Calculated properties

Compound, Symmetry, Case, Method, Remark, Result, expt.
LuCuNO, P4/mmm, -, DFT-HSE06, -, E_form -1.19 eV/atom, -
CuGeAsSe, R3m, -, DFT-r2SCAN, -, average DOS within approximately ±0.2 eV of the Fermi level 0.130 states/eV per atom, -
Mg₂MoO₅, Cmcm, -, rMS-RPBEl, -, E_form -2.17 eV/atom, -
CsK₃Au₂Sb₂, Pm, keeping the CsK₃Au₂As₂ lattice, DFT-r2SCAN, -, lowest zone-center optical phonon frequency (negative if imaginary) 40.82 cm^-1, -
MgCrCl₆, R3̄, -, DFT-HSE06, without LO-TO splitting, highest phonon wavenumber at q = 0 (without LO–TO splitting) 321 cm^-1, -
BaYbB₂O₆, R3̄, -, DFT-PBEsol, -, volume per atom 13.7 A^3/atom, -
zinc-blende CdS, F4̄3m, "ε_[001] = +2%, uniaxial", DFT-PBEsol, -, volume per atom 24.8 A^3/atom, unstrained CdS (F-43m): volume = 24.81 Å³/atom (diffraction)
Pb2SeTe, P-3m1, -, SG4, -, E_form -0.27 eV/atom, -